Formula  Space group  Functional  Remark  Cell volume per atom [Å³ per atom]  experiment
calcium diantimonide  P21/m  WC  doubtful  27.8  -
Hf2ZrS4TeSe  Cm  PET-OMAD-S+D3(BJ) (machine-learned potential)  -  22.2  -
ordered Ta0.75Nb0.25N  C2  SevenNet-0 (machine-learned potential)  -  11.0  -
Cu2InScO4  P-3m1  DFT-PBEsol  -  13.1  -
NiFe  Pmma  EAM (force field)  doubtful  10.8  NiFe (P4/mmm): volume 11.49 Å³/atom (diffraction)
plumbous bromide  Pnma  rev-vdW-DF2  -  36.5  -
ordered TaAs0.5P0.5  P-6m2  DFT-r2SCAN  -  16.6  -
ordered Sn0.25Si0.75  P-4m2  GFN1-xTB (tight binding)  -  17.7  -